| crystal | symmetry | case | measured | theory | remark | work function [eV] |
|---|---|---|---|---|---|---|
| AuPt | - | film, in (110) orientation,, parent-cubic {100} orientation, thickness of about 12 Å, with replacement of the outermost gold by palladium | - | PW91 | - | 5.43 |
| tetragonal SnSrP | P4/nmm, #129 | (001) surface, film thickness 8.9 Å | - | r²SCAN | doubtful | 4.61 |
| orthorhombic MoW | Imma, #74 | (001) surface, film thickness 13.3 Å | - | GGA-PBE | - | 4.63 |
| monoclinic TiZrGeSi3 | C2, #5 | (100) surface, film thickness 6.6 Å | - | r²SCAN | - | 4.11 |
| hexagonal NbTaC2 | P-6m2, #187 | (11-20) surface, film thickness 7.4 Å | - | GGA-PBEsol | - | 4.15 |
| fcc cobalt | - | (001) surface, film thickness 19.0 Å | Co (fcc, Fm-3m): work function 5 eV | GGA-PBEsol | - | 4.80 |
| monoclinic NiPtGe2 | P2_1/m, #11 | (010) surface, film thickness 5.4 Å | - | GGA-PBEsol | - | 4.73 |
| RuNi2Si6 | P-3m1 | (10-10) surface, 10.0 Å film | - | GGA-PBEsol | - | 4.89 |
| rhombohedral AuPd | R-3m, #166 | (11-20) surface, film thickness 4.2 Å | - | GGA-PBEsol | - | 5.13 |
| hexagonal tungsten mononitride | P-6m2, #187 | (11-20) surface, film thickness 7.2 Å | WN (phase not stated): work function 5 eV | GGA-PBE | - | 4.52 |
| tetragonal NiCoHfSi2 | I-4m2, #119 | (100) surface, film thickness 3.7 Å | - | GGA-PBE | - | 4.41 |
| SrInAl2Sb | P3m1 | (11-20) surface, 9.0 Å film | - | GGA-PBEsol | - | 3.30 |
| NbSSe | - | ultrathin sheet | - | r²SCAN | doubtful | 6.01 |
| orthorhombic Sn3CuO4 | Pmm2, #25 | ultrathin sheet, 2L | - | PBE+D3+U | doubtful | 4.68 |
| Pt3Pd2 | C2/m | (001) surface, 13.1 Å film | - | r²SCAN | - | 4.82 |
| TaS2 (tantalum disulfide) | - | ultrathin sheet, in-plane strain εxx = εyy = +4% | - | WC | - | 6.22 |
| hexagonal Ti (titanium) | P6/mmm, #191 | (0001) surface, film thickness 4.7 Å | Ti (P63/mmc): work function 4.6 eV ((0001) face) | GGA-PBEsol | - | 4.05 |
| monoclinic W3NbS4Se4 | Cm, #8 | ultrathin sheet, 2L | - | DFT-LDA | - | 5.83 |
| tetragonal LiFeAs (lithium iron arsenide) | P4/nmm, #129 | (100) surface, film thickness 5.7 Å | - | GGA-PBE | - | 4.01 |
| InTe | - | (001) film, about 9 Å thick, with Ga for the outermost In | - | AM05 | doubtful | 4.45 |
| tetragonal CuAuTi2 | P4mm, #99 | (110) surface, film thickness 9.0 Å | - | GGA-PBEsol | - | 4.47 |
| hcp yttrium | - | (10-11) surface, film thickness 5.4 Å | Y (hcp, P63/mmc): work function 3.1 eV (polycrystal) | GGA-PBEsol | - | 3.21 |
| tetragonal Ru2ThGe2 | I4/mmm, #139 | (100) surface, film thickness 4.2 Å | - | r²SCAN | - | 4.41 |
| C40 chromium disilicide | P6_222, #180 | (0001) surface, film thickness 4.2 Å | CrSi2 (P6222): work function 3.78 eV | r²SCAN | doubtful | 4.32 |